Computed values

Q: What does DFT-PBEsol give for the (010) surface of Cd2MnS3 in Imm2 (18.1 Å film)?
A: The VBM depth below vacuum is 5.02 eV.

In the lab, MoO3 (Pnma) shows an ionisation energy of 9.5 eV.
Q: What does DFT-PBEsol give for an isolated sheet of ε-molybdenum(VI) oxide (3L)?
A: The VBM depth below vacuum is 8.50 eV.

When In2O3 (Ia-3) is measured, the ionisation energy is 8.15 eV.
Task: estimate the DFT-PBE result for corundum-type indium(III) oxide(0001) surface (4.8 Å thick layer).
Answer: VBM depth below vacuum 5.55 eV

Q: What does HSEsol give for a sheet of BiAlS3 in P3m1 (2 layers) (remark: doubtful)?
A: The VBM depth below vacuum is 4.52 eV.

Task: estimate the DFT (LDA) result for a (11$\bar{2}$0)-oriented surface of InGaAlAs$_{3}$ (indium gallium aluminum arsenide) in P3m1 (8.1 Å thick layer).
Answer: VBM depth below vacuum 5.29 eV

Task: estimate the DFT (r2SCAN) result for alane(010) surface in Pnnm (3.7 Å thick layer).
Answer: VBM depth below vacuum 6.52 eV

Q: What does DFT (r2SCAN) give for HgZnSeTe(11$\bar{2}$0) surface in R3m (6.5 Å thick layer)?
A: The VBM depth below vacuum is 5.53 eV.

Task: estimate the DFT (LDA) result for a sheet of Sb4Se3Te3 (remark: doubtful).
Answer: VBM depth below vacuum 5.27 eV

Task: estimate the rev-vdW-DF2 result for an isolated sheet of ordered Sn$_{0.5}$Ge$_{0.5}$S in Pmc2$_{1}$ (4L) (remark: doubtful).
Answer: VBM depth below vacuum 5.17 eV

Task: estimate the DFT-PBE result for ordered Ga$_{0.5}$Al$_{0.5}$Sb(11$\bar{2}$0) surface in P3m1 (8.8 Å thick layer).
Answer: VBM depth below vacuum 4.90 eV

Q: What does hybrid DFT (HSE06) give for ordered Hg$_{0.8}$Zn$_{0.2}$Te(11$\bar{2}$0) surface in R3m (9.1 Å thick layer)?
A: The VBM depth below vacuum is 5.45 eV.

Measurements on AlSb (phase not stated) find an ionisation energy of 5.22 eV (photothreshold).
Q: What does rSCAN give for the (11-20) surface of wurtzite AlSb in P63mc (13.0 Å film)?
A: The VBM depth below vacuum is 5.19 eV.

Experiment gives Ge2SSe (alloy, Pnma) an ionisation energy of 5.6 eV (XPS).
Task: estimate the optB88-vdW result for a sheet of Ge2SSe in Pmc21 (3 layers) (remark: doubtful).
Answer: VBM depth below vacuum 4.67 eV

Q: What does PBE+D3(BJ) give for an isolated sheet of TiSn$_{2}$S$_{4}$Se$_{2}$ in C2/m (number of layers: 1)?
A: The VBM depth below vacuum is 5.75 eV.

Q: What does DFT-PBEsol give for clinopyroxene magnesium metagermanate(001) surface in C2/c (5.1 Å thick layer)?
A: The VBM depth below vacuum is 6.70 eV.

Task: estimate the HSEsol result for the (0001) surface of 4H-Ge in P63/mmc (20.0 Å film, hydrogen-capped).
Answer: VBM depth below vacuum 4.63 eV

Q: What does hybrid DFT (HSE06) give for aluminum niobate(010) surface in Pbcn (5.6 Å thick layer)?
A: The VBM depth below vacuum is 8.56 eV.

Task: estimate the DFT (r2SCAN) result for TlAlPAs(11$\bar{2}$0) surface in P3m1 (10.3 Å thick layer).
Answer: VBM depth below vacuum 5.14 eV

Task: estimate the DFT-PBEsol result for 2H-silicon carbide(11$\bar{2}$0) surface in P6$_{3}$mc (6.2-Å-thick slab passivated with hydrogen).
Answer: VBM depth below vacuum 5.27 eV

Q: What does DFT-PBE give for a (010)-oriented surface of sinoite (disilicon dinitride oxide) (11.1 Å thick layer)?
A: The VBM depth below vacuum is 6.57 eV.

Task: estimate the DFT-PBEsol result for In$_{3}$Ga$_{2}$P$_{2}$As$_{3}$(11$\bar{2}$0) surface in R3m (8.3 Å thick layer).
Answer: VBM depth below vacuum 5.08 eV

Task: estimate the DFT-PBEsol result for Si$_{2}$CN$_{4}$(100) surface in Aea2 (11.0 Å thick layer).
Answer: VBM depth below vacuum 6.61 eV

Q: What does r²SCAN+rVV10 give for a (11$\bar{2}$0)-oriented surface of InGa$_{2}$AlSb$_{4}$ (indium gallium aluminum antimonide) in R3m (4.4 Å thick layer)?
A: The VBM depth below vacuum is 5.14 eV.

Task: estimate the DFT-PBEsol result for In$_{3}$Al$_{2}$GaP$_{3}$As$_{3}$(010) surface in Cm (6.1 Å thick layer).
Answer: VBM depth below vacuum 5.22 eV

Task: estimate the DFT-PBEsol result for ordered Mg$_{0.25}$Zn$_{0.75}$O(010) surface in Amm2 (11.7 Å thick layer) (remark: doubtful: the cell's symmetry or starting geometry may have kept it from a lower structure).
Answer: VBM depth below vacuum 5.96 eV

Q: What does SCAN give for PbSnSTe(11$\bar{2}$0) surface in R3m (8.6 Å thick layer)?
A: The VBM depth below vacuum is 4.65 eV.

Task: estimate the PBE+D3(BJ) result for an isolated sheet of ordered MoTe$_{0.5}$S$_{1.5}$ in Cm (number of layers: 1) (remark: doubtful).
Answer: VBM depth below vacuum 5.03 eV

Q: What does DFT-PBE give for a (11$\bar{2}$0)-oriented surface of Li$_{2}$NbBiO$_{6}$ (lithium niobium bismuth oxide) in R$\bar{3}$ (10.5 Å thick layer)?
A: The VBM depth below vacuum is 7.12 eV.

Q: What does PBEsol+D3(BJ) give for an isolated sheet of Mg$_{2}$CaCl$_{6}$ (magnesium calcium chloride) in C2/m (2L)?
A: The VBM depth below vacuum is 8.31 eV.

Task: estimate the DFT-PBE result for yttrium niobate(100) surface in P2$_{1}$ (5.1 Å thick layer).
Answer: VBM depth below vacuum 6.84 eV

Task: estimate the LAK result for the (11-20) surface of In2NP in P3m1 (3.9 Å film).
Answer: VBM depth below vacuum 5.58 eV

Q: What does SCAN give for an isolated sheet of P-gold(I) bromide (2L)?
A: The VBM depth below vacuum is 5.40 eV.